Simulation summary

EAM (force field) predicts that monoclinic ordered W0.375Mo0.625 (C2, No. 5) (+2.4% (001) biaxial strain) has a mean atomic volume of 16.2 A^3/atom.

r2SCAN predicts that orthorhombic ordered ZnSe0.5Te0.5 (Pmc21, No. 26) (Pm site ordering, fraction of unlike pairs = 67%) (remark: doubtful: it includes the strain energy of another functional's geometry) has an energy relative to the P3m1 ordering of -12.97 meV per atom.

MS2 gives hexagonal AlScY2O6 (P-6m2, No. 187) (under an applied pressure of 3 GPa) a hole eff. mass (directional harmonic avg.) of 1.413 m₀.

PBEsol gives a 2D sheet of VMoS4 (+2% in-plane uniaxial strain perpendicular to the shortest lattice vector, other dimensions fixed) a N(E) within ~0.2 eV of EF of 0.515 states/eV per atom, a total energy per atom referenced to zero strain of 3.869 meV per atom and a σ2D (uniaxial, tensile positive) of 2.273 N/m.

MACE-MPA-0 (machine-learned potential) predicts that monoclinic CSi7 (Pm, No. 6) (-4.5% axial strain in the [100] direction) has a total energy per atom referenced to zero strain of 18.43 meV per atom and a uniaxial stress (+ tensile, − compressive) of -7.316 GPa.

PBE predicts that HTT lanthanum copper oxide (+1.2% (110) biaxial strain) has a N(E) within ~0.2 eV of EF of 0.173 states/eV per atom, a total energy per atom referenced to zero strain of 2.750 meV per atom and an average in-plane stress (σxx + σyy)/2 (tensile > 0) of 2.619 GPa.

PBE+U+D3(BJ)-ATM gives rhombohedral ordered Mg0.5Zn0.5O (R-3m, No. 166) (-1.5% axial strain in the [0001] direction) a lowest zone-centre optic mode frequency (negative when imaginary) of 172.0 cm^-1 and a mean electronic dielectric constant ε∞ of 4.011.

PBE+D3(BJ) predicts that Cs3LiGe4 (Pnma) has a mean atomic volume of 34.9 A^3/atom.

PBEsol gives Na3LiI4 (R-3m) an electron band mass of 0.27 m₀.

RPBE predicts that rock-salt NbC (Fm-3m) (at 1.5 GPa) has a mean atomic volume of 11.3 A^3/atom. In the lab, NbC (Fm-3m) at ambient pressure shows a volume of 11.16 Å³/atom (diffraction).

PET-MAD-S 1.6 (machine-learned potential) gives monoclinic V2W2Ge3Si5 (Pm, No. 6) an E_f of -0.19 eV atom⁻¹.

r2SCAN predicts that monoclinic SnGeSi2O8 (Pm, No. 6) (-1.5% (100) biaxial strain) has a length of lattice vector a of 4.423 Å, a b of 2.820 Å, a cell parameter along the c axis of 8.732 Å, a volumetric mass density of 5.724 g cm⁻³, a mean nearest-neighbour distance of 1.824 Å and a distance from tin to the closest atom in its first coordination shell of 1.976 Å.